Simulation summary

## barium calcium copper oxide BaCaCu4O8 (Cmmm)
r²SCAN results
volume: 14 Å³ per atom

## Pd2TeSe (P-6m2)
r²SCAN results
density ρ: 8.66 g/cm^3
energy relative to competing phases: 65 meV atom⁻¹
E_coh: 3.57 eV/atom
density of states at the Fermi energy: 0.53 per eV per atom

## lithium barium nitride LiBaN (Pca2_1), temperature: 300
HSE results
c-axis κl at T = 300 K obtained by solving the BTE at the HSE06 level: 1.68 W m⁻¹ K⁻¹

## lanthanum indium oxide La3In5O12 (Ia-3d), wavelength: 213, thickness: 1200, diameter: 40, bias: 3, gap: HSE06, bands: semilocal
HSE06, with r2SCAN's spin-orbit correction results
theoretical energy gap of the photodiode's absorbing layer: 3.69 eV

## Mg3Si2Te6 (R-3)
r2SCAN+rVV10 results
shear modulus: 23 GPa
elastic modulus: 56 GPa

## Mg3B4O (P-3m1)
a learned potential, harmonic, on a structure that the potential relaxed and DFT didn't results
minimum optical mode frequency at Γ from a machine-learning force field (MLFF, imaginary modes negative): -131 1/cm
MLIP highest zone-center phonon frequency without the non-analytical correction: 725 1/cm
MLIP-predicted frequency of the softest cell-doubling mode (negative for an unstable mode): -128 1/cm
imaginary soft-mode frequency from an ML potential (most negative value, 0 if none): -131 1/cm
phonon ω_max (MLIP): 910 1/cm

## indium gallium phosphide In3GaP4 (Pmn2_1), bands: hse06, direction: fastest, kelvin: 300, field: 100, length: 50
ensemble Monte Carlo (on r2SCAN's valleys corrected by HSE06) results
Monte Carlo electron mobility along the field: 3300 cm² V⁻¹ s⁻¹

## Pr3HfAs2F7 (R3m)
r²SCAN results
static k value: 29

## PbSn2GeTe4 (Cm), temperature: 300
r2SCAN+rVV10 results
LTC in the direction of easiest heat flow at 300 K from the phonon Boltzmann equation at the r2SCAN level: 1.19 W m⁻¹ K⁻¹
direction-averaged phonon thermal conductivity of the isotopically pure crystal at 300 K from the Boltzmann transport equation with r2SCAN: 1.00 W m⁻¹ K⁻¹
τ_4ph⁻¹/τ_tot⁻¹ for heat-carrying modes (r2SCAN-BTE, T = 300 K): 13.4 %
Λ50 at 300 K (phonon BTE, r2SCAN): 8.2 nm
lattice thermal conductivity κa at 300 K from r2SCAN BTE calculations: 0.79 W m⁻¹ K⁻¹
b-axis lattice thermal conductivity at 300 K from the Boltzmann transport equation with r2SCAN: 1.19 W m⁻¹ K⁻¹

## Li4SiSb3 (Im-3m)
r²SCAN results
ΔEf: -0.2 eV/atom

## NdZn2Ge2 (I4/mmm)
r²SCAN results
density ρ: 7.26 g/cm^3
energy relative to competing phases: 51 meV atom⁻¹
density of states at the Fermi energy: 0.36 per eV per atom

## mercury cadmium selenide HgCd3Se4 (Pmn2_1), (110)-oriented surface
r2SCAN+rVV10 results
specific surface energy: 0.4 J/m2

## copper tin oxide Cu6SnO8 (Fm-3m)
r2SCAN+U results
shear modulus: 42 GPa
elastic modulus: 115 GPa

## RbLi2I2Br (Pmn2_1)
DD-r2SCANH with spin-orbit coupling results
difference between the lowest direct and fundamental band gaps (E_dir − Eg) in DD-r2SCANH: 0.00 eV

## molybdenum disilicide (P6_222)
r²SCAN results
volume: 13 Å³ per atom
observed: MoSi2 (I4/mmm): volume = 13.42 Å³/atom (diffraction)

## Co-Au compound CoAu3 (P-6m2)
r²SCAN results
ΔEf: 0.2 eV/atom

## mercury scandium telluride HgScTe (P4/nmm)
r²SCAN results
ΔEf: -0.8 eV/atom

## Al2(CN2)3 (R-3c)
r2SCAN, quasi-harmonic to first order results
r2SCAN-calculated average linear thermal expansivity at T = 300 K: 5.5 ppm/°C
linear thermal expansivity α averaged from 300 K to 1000 K using the r2SCAN meta-GGA: 7.0 ppm/°C
Grüneisen γ (300 K, r²SCAN): 0.67
isochoric temperature derivative of pressure at 300 K from r2SCAN: 1.53 MPa/K

## Cd4AsP3 (P2_1), temperature: 300
Boltzmann equation in r2SCAN+rVV10 results
orientation-averaged phonon thermal conductivity at 300 K from r²SCAN Boltzmann transport calculations: 1.58 W m⁻¹ K⁻¹
lowest directional κL at 300 K (r2SCAN, phonon BTE): 1.35 W m⁻¹ K⁻¹
lattice thermal conductivity anisotropy ratio κ_max/κ_min at 300 K (BTE, r2SCAN): 1.32
mean ratio of phonon line width to phonon frequency at 300 K (DFT-BTE, r2SCAN): 2.31 %
relative coherence contribution to the lattice thermal conductivity at 300 K (BTE, r2SCAN): 8.04 %

## indium sulphide (R3m), temperature: 300, bands: hse06, carriers: electrons, doping: 19
strained cells' levels (r2SCAN, without spin-orbit coupling) results
conduction-band deformation potential: 3.3 eV

## beryllium platinum sulfide BePt4S5 (I-4m2)
r²SCAN results
volume: 18 Å³ per atom

## Cs4Te3S3 (P1), start: r²SCAN
G0W0@r2SCAN results
minimum over k of Ec(k) − Ev(k) in r2SCAN-based G0W0: 2.29 eV
smallest vertical gap minus band gap by single-shot GW on r2SCAN orbitals: 0.00 eV

## hafnium beryllium carbide Hf3Be2C4 (Pnnm), (100)-oriented surface
r²SCAN results
E_vac − EF: 3.3 eV

## thallium bismuth telluride (R3m), temperature: 300, bands: hse06, carriers: holes, doping: 19
strained cells' stresses (r2SCAN+rVV10) results
longitudinal elastic modulus (AMSET input): 55 GPa